Simulation summary

With HSE06@PBE, we obtain for a neutral V(O) center (site 5 of 5) in monoclinic Y2GeSiO7 in Cm, monoclinic (33-site supercell) a computed widest gap near the Fermi level of 3.702 eV and a computed gap between filled and empty levels of 3.702 eV.
Calculations on orthorhombic MgCrPBr in Pmm2, orthorhombic with RPBE yield a magnetic moment of 1.00 μB per atom.
With HSEsol, we obtain for CaFeSi2O6 hedenbergite a computed gap between filled and empty levels of 3.281 eV and a largest spin moment on one atom of 3.687 μB.
Calculations on the (10-10) surface of MgCdZnTe3 in P63mc (7.7 Å film) with revPBE yield an electron affinity of 3.43 eV.
Experiment gives bulk ZrO2 (phase not stated) a band gap of 5.8 eV (indirect). With HSE06@PBE, we obtain for the (100) surface of ZrO2 in Pca21 (10.5 Å film) (remark: doubtful: the cells may differ in a second way, such as a distortion that only some of them made, so their differences needn't come from the stated change) a computed band gap of 5.45 eV.
Calculations on a (11-20)-oriented trigonal Sr2H3I surface in P-3m1, trigonal (4.2 Å thick film) with DFT-LDA yield an electron affinity of 1.91 eV.
With HSE06 hybrid DFT, we obtain for a neutral Si(Ge) center in tetragonal GeSi2N4 in I-42d, tetragonal (28-site supercell) a computed widest gap near the Fermi level of 4.709 eV and a computed gap between filled and empty levels of 4.709 eV.
Calculations on Zn substituting for Ni in Ni in Fm-3m (1 in 27) with DFT (PBEsol) yield a density of states within about 0.4 eV of the Fermi level of 1.472 states/eV per atom, a spin polarisation near the Fermi level of -63.35 % and a largest spin moment on one atom of 0.646 μB.
Calculations on a (10-10)-oriented trigonal Li5Al4 surface in P-3m1, trigonal (15.4 Å thick film) with DFT (PBE) (remark: doubtful: it includes the strain energy of another functional's geometry) yield a surface energy of 1.01 J/m².
Calculations on Ni substituting for Fe in LaFeSi in P4/nmm (1 in 8) with DFT (PBEsol) (remark: doubtful: it includes the strain energy of another functional's geometry) yield a substitution energy of -0.47 eV.
With r2SCAN+rVV10, we obtain for Ni substituting for Co (14-fold site) in Ru2Co3Si5 in P4/mmm (1 in 12) (remark: doubtful: it includes the strain energy of another functional's geometry) a substitution energy of 0.07 eV.
Experimentally, GeAsSe (Pnna) has a volume of 24.94 Å³/atom (diffraction). Calculations on orthorhombic GeAsSe in Pnna, orthorhombic with PBE+D3(BJ) yield a volume of 24.9 Å³ per atom.
With DFT (PBE), we obtain for the (11-20) surface of InGaPAs in R3m (10.4 Å film) a computed smallest direct gap of 0.994 eV.
Calculations on a (11-20) film of InAl2N3 (about 10 Å thick (on the ordered crystal's own axes), with Y for the outermost In) with DFT (PBE) yield an ionization energy of 4.01 eV.
Calculations on P substituting for S (next to 1 Hg and 3 Mg) in MgHgS2 in R3m (1 in 14) with B3LYP (remark: doubtful) yield a net spin moment of the cell of 1 μB.
With DFT (PBE), we obtain for rhombohedral ScZnInO4 in R3m, rhombohedral a computed widest gap near the Fermi level of 2.013 eV and a computed gap between filled and empty levels of 2.013 eV.
In the lab, C (graphene, P63/mmc) shows a work function of 4.6 eV (monolayer). With DFT-LDA, we obtain for a freestanding sheet of 2H graphite (C) (3L) (remark: doubtful) a work function of 4.64 eV.
Experiment gives TiO2 (rutile, P42/mnm) a mean surface energy of 2.2 J/m² (calorimetry). With LDA+U, we obtain for a (100)-oriented bronze-phase TiO2 surface (5.9 Å thick film) (remark: doubtful: it includes the strain energy of another functional's geometry) a surface energy of 0.77 J/m².
With DFT (PBEsol), we obtain for a Lu(Ba) center in tetragonal BaO2 in I4/mmm, tetragonal (sublattice concentration 1/8) a lattice constant a of 3.780 Å, a lattice constant c of 6.623 Å, a mean distance from the doped site to its 10 nearest neighbours of 2.525 Å and a change in volume per atom of -1.579 %.
When BiI3 (R-3) is measured, the band gap is 1.7 eV. Calculations on rhombohedral BiI3 in R-3 with HSE06 hybrid DFT yield a computed band gap of 3.00 eV.
With r2SCAN meta-GGA, we obtain for cubic Ca3MgSe4 in Pm-3m, cubic a bulk modulus of 54 GPa.
Calculations on the (10-10) surface of NiAs-type CrTe in P63/mmc (10.7 Å film) with DFT (PBE) yield a mean distance to the nearest neighbour of 2.834 Å, a distance between the film's outermost nuclei of 9.572 Å and a shortest distance between two atoms of 2.829 Å.
With DFT (PBEsol), we obtain for a (001)-oriented orthorhombic NiSi surface in Pmmn, orthorhombic (9.4 Å thick film) a mean distance to the nearest neighbour of 2.335 Å, a distance between the film's outermost nuclei of 7.860 Å and a shortest distance between two atoms of 2.335 Å.
With r2SCAN+D3(BJ)-ATM, we obtain for F substituting for O in IrO2 in P42/mnm (1 in 16) a substitution energy of 0.15 eV.
Calculations on a sheet of TaNbWS6 in Cm (1 layer) with optB88-vdW (remark: doubtful: it includes the strain energy of another functional's geometry) yield a formation energy of -1.14 eV per atom.
Calculations on a (010)-oriented orthorhombic TiVO4 surface in Cmmm, orthorhombic (6.6 Å thick film) with DFT (PBE) yield an ionization energy of 5.28 eV.
With DFT (PBE), we obtain for ZrTiO2 in P321 (remark: doubtful) an energy of mixing from TiO and ZrO in the P-62m structure of 34.80 meV/atom.
Calculations on a freestanding sheet of trigonal TlGaS2 in P3m1, trigonal (2L) with PBE+D3(BJ) yield a mean distance to the nearest neighbour of 2.483 Å, a height between the outermost atoms of 12.90 Å and a mean spacing of the layers of 7.889 Å.
Calculations on the (110) surface of WMoN in I41md (6.0 Å film) with DFT (PBEsol) yield a work function of 4.29 eV.
Calculations on a (010)-oriented monoclinic Hg3S2Se surface in Cm, monoclinic (19.0 Å thick film) with DFT (PBEsol) yield a surface energy of 0.21 J/m².
Calculations on a (11-20) surface slab of NiAs (ca. 7 Å thick, outermost nickel exchanged for chromium) with PW91 (remark: doubtful) yield a work function of 4.55 eV.
With DFT (PBEsol), we obtain for cubic CoCuAl in F-43m, cubic a density of states within about 0.4 eV of the Fermi level of 1.084 states/eV per atom and a largest spin moment on one atom of 0.001 μB.